First-principles data

When BaGa4O7 (P6_3/m, #176) is calculated with DFT-r2SCAN, the density is 5.73 g/cm³, the energy above competing phases is -6 meV/atom and the cohesive energy is 5.09 eV/atom.
We ran DFT-HSE06 on AgGaGe2O6 (C2/c, #15) and found that its computed band gap is 3.17 eV.
When Hf3AlB4 (P-6m2, #187) (element: Al) is calculated with DFT-r2SCAN, the surface energy of the lowest termination of the easiest face is 1.92 J/m², the work function of the lowest termination of the easiest face is 4.07 eV and the share of Al in the easiest face as seen from above is 93 %.
We ran DFT-r2SCAN on BaMg2Si2 (I4/mmm, #139) and found that its mean energy of a set of vacancies is 1.27 eV.
When Hf2Cd2N (P-3m1) is calculated with DFT (LDA), the shear modulus is 72 GPa and the Young's modulus is 183 GPa.
We ran DFT-r2SCAN on Pd3S (Cmcm) and found that its computed band gap is 0.00 eV.
We ran r²SCAN+rVV10 on PbThI6 (P-31c, #163) and found that its volume is 45.5 Å³ per atom.
When the (100) surface of NbVO5 (Pnma) is calculated with DFT-r2SCAN, the ionization potential is 8.55 eV.
We ran DFT-r2SCAN on HfZr5N4 (C2/m, #12) and found that its density is 7.93 g/cm³, its energy above competing phases is 52 meV/atom, its cohesive energy is 6.97 eV/atom and its states at Fermi level is 0.49 per eV per atom.
We ran DFT-HSE06 on Fr2ZnO2 (I4/mmm, #139) and found that its computed band gap is 2.93 eV.
We ran r²SCAN+rVV10 on InGa3Te4 (Pm, #6) and found that its bulk modulus is 22 GPa.
We ran DFT-r2SCAN on BaLaPt4 (F-43m, #216) and found that its net moment is 0.00 μB per atom.
We ran DFT-r2SCAN on Zr6Al4N3 (C2/m, #12) and found that its bulk modulus is 155 GPa.
We ran r²SCAN+rVV10 on CsDySeS (P6_3mc, #186) and found that its energy of formation is -2.11 eV per atom.
When MgBeTe2 (I-42d, #122) is calculated with DFT-r2SCAN, the net moment is 0.00 μB per atom.
We ran r²SCAN+rVV10 on Cs2CuSc3Se6 (P321) and found that its shear modulus is 17 GPa and its Young's modulus is 43 GPa.
We ran DFT-r2SCAN on RbNbB2O6 (Pna2_1, #33) and found that its net moment is 0.00 μB per atom.
When Ba8MnFe3S16 (Pm, #6) is calculated with r²SCAN+rVV10, the volume is 25.6 Å³ per atom.
We ran DFT-r2SCAN on Ba2PdGe3 (P6/mmm, #191) (face: (0 0 1), element: Pd) and found that its surface energy of the lowest termination of (001) is 0.73 J/m², its work function of the lowest termination of (001) is 2.91 eV and its share of Pd in (001) as seen from above is 13 %.
When the (001) surface of KIr4Si3 (P4/mmm, #123) (slab: large) is calculated with DFT-r2SCAN, the adsorption energy of CO by r2SCAN is -0.43 eV.
We ran B3LYP on HgCd11Zn11BeO24 (P1, #1) and found that its density is 6.23 g/cm³.
We ran DFT-r2SCAN on HoInO3 (Pnma) (remark: 4f moments left out) and found that its net moment is 0.00 μB per atom.
When BiF5 (I4/m, #87) is calculated with r²SCAN+rVV10, the energy of formation is -1.98 eV per atom.
We ran DFT-HSE06 on SrO2 (C2/c) and found that its volume is 15.2 Å³ per atom. Measurements on SrO2 (I4/mmm) find a volume of 13.76 Å³/atom (diffraction).
We ran DFT-r2SCAN on ZnIn11N12 (P31m, #157) and found that its volume is 15.3 Å³ per atom.
When the (103) surface of Pt11Ge6 (P-4m2) is calculated with DFT-PBEsol, the surface energy is 1.20 J/m².
We ran DFT-r2SCAN on TiNiCu2 (Pmmn, #59) and found that its shear modulus is 57 GPa and its Young's modulus is 154 GPa.
We ran DFT-r2SCAN on SrSn3Nb8O24 (P1, #1) and found that its net moment is 0.00 μB per atom.
We ran HSE06, as a correction to r²SCAN+rVV10 on the (102) surface of SrSnF6 (P42/m) (against: CdTe) and found that its ionisation energy by HSE06 is 11.06 eV and its electron affinity by HSE06 is 3.63 eV.
We ran r²SCAN+rVV10 on HgVO3 (P-1, #2) and found that its volume is 13.7 Å³ per atom.
When In(SeO4)(OH) (P2_1/c, #14) is calculated with HSE06+D3, the volume is 11.9 Å³ per atom.
We ran DD-r²SCANH with spin-orbit coupling on InNbO3 (R-3, #148) and found that its excess of the least direct gap over the band gap by DD-r2SCANH is 0.54 eV.